With GGA-PBEsol, we obtain for Al3GaN4 (space group No. 8) a calculated density of 4.014 g cm⁻³ and an average nearest-neighbour interatomic distance of 1.897 angstrom.
Calculations on a two-dimensional (2D) nanosheet of Pb2SSe (+1% in-plane uniaxial strain perpendicular to the shortest lattice vector) with GGA-PBE (remark: doubtful) yield an IP of 4.42 eV.
Calculations on trigonal Te (space group P3121) (+1% uniaxial strain along [1-100]) with MACE-MPA-0+D3(BJ) (machine-learned potential) (remark: doubtful: it relaxed to a cell whose proportions differ from the given one's by over 8%) yield an atomic volume of 30.9 Å³/atom. In the lab, unstrained Te (P3121) shows a volume of 33.94 Å³/atom (diffraction).
Calculations on ZnMg3S2Se2 (space group No. 156) with GGA-PBEsol yield an E_f of -1.14 eV/atom.
Calculations on NiMnB2P2 (space group No. 6) (under biaxial strain of +2.4% in the (010) plane, other dimensions fixed) with GGA-PBEsol yield a magnetic moment per atom of 0.33 μ_B/atom.
Calculations on zirconium silicate (space group No. 113) with GGA-PBE yield an E_f of -2.86 eV/atom. Measurements on ZrSiO4 (phase not stated) find a formation enthalpy of -2033.4 kJ/mol (298 K).
Calculations on AlYB2N4 (space group No. 187) with rev-vdW-DF2 yield an E_f of 0.34 eV/atom.
With PET-OMat-S (machine-learned potential), we obtain for Hf3Nb4 (space group Fmm2) (-0.5% uniaxial strain along [010]) an atomic volume of 19.9 Å³/atom.
With GGA-PBE, we obtain for H2ZrTeO6 (space group No. 148) (at 16 GPa) an electron effective mass of 1.05 m0.
Calculations on Pb4Sn3Te7 (space group C2/m) (+3% uniaxial strain along [100], other dimensions held) with HSE06@PBE yield a calculated bandgap energy of 0.68 eV.
With HSE, we obtain for ScBN2 (space group R3m) a calculated E_g^dir of 3.903 eV.
Calculations on KBiO2 (space group R-3m) (at 15 GPa) with PET-MAD-S 1.6 (machine-learned potential) yield a wavenumber of the lowest-lying optical phonon at the Brillouin zone centre (negative if imaginary) of 80.27 cm^-1.
Calculations on NiPt3GeSi3 (space group No. 6) with GGA-PBEsol yield a unit-cell edge length a of 5.479 angstrom, a unit-cell parameter b of 3.559 angstrom, a c-axis lattice parameter of 5.952 angstrom, a calculated density of 11.46 g cm⁻³, an average nearest-neighbour interatomic distance of 2.378 angstrom and a conventional unit-cell parameter β of 90.09 deg.
Calculations on HfWO4 (space group No. 65) (at 8 GPa) with MACE-MPA-0 (machine-learned potential) (remark: doubtful: it relaxed to a cell whose proportions differ from the given one's by over 8%) yield an atomic volume of 12.2 Å³/atom.
Calculations on AlIn2P2Sb (space group No. 44) with GGA-PBEsol (remark: doubtful: the gap is so narrow that the bands may be inverted) yield an electron effective mass of 0.05 m0.
Calculations on Li2Cu4BiAsO8 (space group P4mm) (on the lattice of Li2Pd4BiAsO8) with GGA-PBE yield an average nearest-neighbour interatomic distance of 1.985 angstrom and a mean Cu-site bond distance (CN = 4) of 1.965 angstrom.
With optB88-vdW, we obtain for NbWC (space group No. 160) an atomic volume of 13.3 Å³/atom.
Calculations on Cd5MgSe6 (space group No. 156) with r²SCAN (remark: without LO-TO splitting) yield a highest-frequency Γ mode without LO–TO splitting of 298 cm^-1.
Calculations on IrTiSi2 (space group No. 31) with revPBE yield a density of states within about 0.2 eV of the Fermi energy of 0.532 states/eV per atom.
With r²SCAN, we obtain for Zr6CN3 (space group R3) a unit-cell edge length a of 5.675 angstrom, a c-axis lattice parameter of 15.83 angstrom, a calculated density of 6.785 g cm⁻³, an average nearest-neighbour interatomic distance of 2.274 angstrom, a shortest bond length from C to its first coordination sphere of 2.288 angstrom and a maximum distance from C to its first-shell neighbors of 2.329 angstrom.
Calculations on HgMnS2 (space group No. 115) with GGA-PBE (remark: not the ground state; doubtful) yield a density of states within about 0.2 eV of the Fermi energy of 0.037 states/eV per atom and a spin polarisation of the electronic states near the Fermi level of 33.45 %.
Calculations on GaInPAs (space group No. 25) with HSE06@PBE yield a calculated E_g^dir of 0.733 eV.
Calculations on WGeSi (space group No. 6) (under biaxial strain of +2% in the (001) plane) with r²SCAN yield a calculated bandgap energy of 0.00 eV.
With vdW-DF-cx, we obtain for SnCuInAg (space group No. 6) a density of states within about 0.2 eV of the Fermi energy of 0.338 states/eV per atom.